Computed values

According to r²SCAN+rVV10, the 119Sn Mössbauer effect in BaAu2SnSe3S (P1) has an isomer shift against CaSnO3 or SnO2 (Sn) of 1.65 mm/s, a quadrupole splitting (Sn) of -0.14 mm/s, a field gradient Vzz (Sn) of 1.54 ×10²¹ V/m² and a field gradient's asymmetry (Sn) of 0.77.

At the r²SCAN+rVV10 level, C28H28CdCl2N8 (P-1) shows a hole mass (at 17° from [110]) of 18 m_e and a hole mass (at 8° from c) of 32 m_e.

According to r²SCAN + spin-orbit coupling, NaNbO3 (Pna21) has a valence spin splitting of 0.00 meV, a conduction spin splitting of 0.00 meV and a conduction spin splitting coefficient α of 0.06 eV Å.

According to DFT (r2SCAN), Li2LaGdF8 (I-4) has a volume of 13.0 Å³ per atom.

At the DFT (r2SCAN) level, Cr2CoIr5 (Amm2) (remark: metallic, and in good metals electrons carry most of the heat) shows a bulk over shear modulus of 1.62, a longitudinal sound speed of 5.09 km/s, a transverse sound speed of 2.96 km/s, a mean sound speed of 3.28 km/s, a Debye temperature of 411 K and a minimum lattice thermal conductivity of 1.1 W/(m K).

According to DFT (r2SCAN), Hf3Au2Al4 (C2/m) (remark: metallic, and in good metals electrons carry most of the heat) has a bulk over shear modulus of 1.86, a longitudinal sound speed of 4.69 km/s, a transverse sound speed of 2.62 km/s, a mean sound speed of 2.92 km/s, a Debye temperature of 333 K and a minimum lattice thermal conductivity of 0.81 W/(m K).

At the DFT (r2SCAN) level, MgPt7Si2 (I4/mmm) shows a resistivity times mean free path along worst axis of 16.5 ×10⁻¹⁶ Ω m².

According to DFT (r2SCAN), Ti4C2As (Cmcm) has a field gradient Vzz (C) of -0.63 ×10²¹ V/m², a field gradient's asymmetry (C) of 0.41, a field gradient Vzz (As) of -5.78 ×10²¹ V/m², a field gradient's asymmetry (As) of 0.63, a quadrupole coupling size (As) of 43.5 MHz and a highest NQR line (As) of 23.1 MHz.

At the r²SCAN+U shifted to the HSE06 gap level, CeCrTiO6 (P42nm) shows a refractive index at 589 nm (across c) of 3.33 and a refractive index at 589 nm (along c) of 2.56.

According to r²SCAN+rVV10, KTl3U2S6 (C2/m) has a volume of 27.7 Å³ per atom.

According to DFT (r2SCAN), Cs7Au5O2 (Immm) has a hole mass (along a) of 1.0 m_e and a hole mass (along b) of 4.4 m_e.

According to DFT (r2SCAN), ordered ScHf0.25Zr0.75 (C2/m) has a magnetisation of 0.069 T and a spin polarisation at Fermi level of 5 %.

According to r²SCAN+rVV10 shifted to the HSE06 gap, In(NH3)(NH2)F2 (P21/c) has an onset of direct absorption at 1 per μm of 5.81 eV, a theoretical onset above band gap of 0.49 eV, an onset of direct absorption at 10 per μm of 6.83 eV, a direct absorption at 589 nm of 0.00 per μm and an efficiency of an ideal solar cell 0.5 μm thick by direct absorption of 0.0 %.

According to r²SCAN + spin-orbit coupling, downeyite (SeO2) has a r2SCAN gap with the coupling of 4.04 eV.

According to DFT (r2SCAN), Mg2Hg (Pnma) has a states at the Fermi level per eV per atom of its element (Hg 5d) of 0.011.

At the r²SCAN+U+rVV10 level, CoI2·2H2O (P-1) shows a hole mass (along a) of 0.30 m_e.

At the DFT (r2SCAN) level, Ba3Pb2(BO3)3Cl (C2221) shows a volume of 16.7 Å³ per atom. Measurements on it find a volume of 16.68 Å³/atom (296 K, diffraction).

According to r²SCAN+rVV10, AgZnGaSe3 (Cm) has a shear modulus of 21.1 GPa, a Young's modulus of 57.0 GPa, a Poisson ratio of 0.35, a density of 5.58 g/cm³, a hydrostatic bulk modulus of 62.5 GPa and a universal anisotropy index of 0.98.

According to DFT (r2SCAN), KBi(CO3)2 (C2/c) has a distance to the next valence band of 0.00 eV.

At the DFT (r2SCAN) level, YMgSn (I4/mmm) shows a colour CIELAB (L*) of 74, a colour CIELAB (a*) of -2, a colour CIELAB (b*) of 3 and a colour CIELAB (C*) of 4.

At the r²SCAN+U shifted to the HSE06 gap level, NiNb2O6 (P321) shows a refractive index at 589 nm (across c) of 2.38 and a refractive index at 589 nm (along c) of 2.54.

According to DFT (r2SCAN), Li3Rh2Ga3 (R3m) has an absorption of a small sphere in water (400 to 700 nm) of 28 μm²/μm³ and an absorption of a small sphere in water (700 to 1350 nm) of 3.2 μm²/μm³.

At the r²SCAN+rVV10 level, Y6BiSb3As2 (C2/m) shows an elastic constant (C11) of 159 GPa, an elastic constant (C12) of 23.4 GPa, an elastic constant (C13) of 27.0 GPa, an elastic constant (C22) of 124 GPa, an elastic constant (C23) of 60.5 GPa and an elastic constant (C33) of 122 GPa.

According to DFT (r2SCAN), Ag5Au4Al2 (P2/m) has a colour CIELAB (L*) of 87, a colour CIELAB (a*) of -1, a colour CIELAB (b*) of 4 and a colour CIELAB (C*) of 4.